DFT results

Gd3TiBi5 (P63/mcm) / r²SCAN+rVV10 (remark: the magnetic order is undecided) / magnetic moment: 0.79 μB per atom
KLi2ThP2 (R-3m) / r²SCAN / lowest optical vibration at Γ: 28 cm⁻¹ / highest vibration at Γ, without the longitudinal shift: 420 cm⁻¹ / frequency of K in step with its own copies: 70 cm⁻¹
YSnSbO6 (P321) / HSE06 / computed band gap: 4.58 eV
BaGaN (P4/nmm) / r²SCAN+rVV10 / magnetic moment: 0.00 μB per atom
BaCaBe4As4 (P-3m1) / r²SCAN+rVV10 / magnetic moment: 0.00 μB per atom
ScPtCd (Cmcm) / GGA-PBEsol / magnetic moment: 0.00 μB per atom
Rb2NaSc(BO3)2 (P-3m1) / HSE06 (remark: without LO-TO splitting) / highest zone-center phonon: 1188 cm⁻¹
chalcopyrite CuGaTe2 (I-42d) / r²SCAN with spin-orbit coupling / split-off energy of the valence edge in r2SCAN: 0.550 eV / spin splitting at the valence edge in r2SCAN: 1 meV / Rashba coefficient of the valence edge in r2SCAN: 0.10 eV Å / share of the valence edge's spins on one axis in r2SCAN: 50 % / overall share of the valence edge's spins on one axis in r2SCAN: 50 %
LiBaP (P-6m2) / r²SCAN (remark: without LO-TO splitting) / highest zone-center phonon: 371 cm⁻¹
SrPt2Ge (R-3m) / r²SCAN / volume: 22.0 Å³ per atom
LaScZn2 (P4/mmm), no spin / r²SCAN / volume: 22.1 Å³ per atom
MnNbO4 (I41md) / HSE06 / computed least direct gap: 2.59 eV
Li2Si (R-3m) / r²SCAN / resistivity at 300 K of a square wire 8 nm wide in r2SCAN: 30.5 μΩ cm
MgPdP (F-43m) / a learned potential, on a structure that the potential relaxed and DFT didn't / volume by a learned potential, on a structure that it relaxed and DFT didn't: 16.67 Å³ per atom / formation energy by a learned potential, on a structure that it relaxed and DFT didn't: -0.541 eV per atom / energy above rivals by a learned potential, on a structure that it relaxed and DFT didn't: 169 meV per atom
K2PtC6Sb2 (P-3m1) / r²SCAN / resistivity at 300 K of a square wire 8 nm wide in r2SCAN: 30.5 μΩ cm
MoNiP8 (P-31c) / GGA-PBEsol / volume: 14.4 Å³ per atom; vs measured: volume 14.63 Å³/atom (diffraction)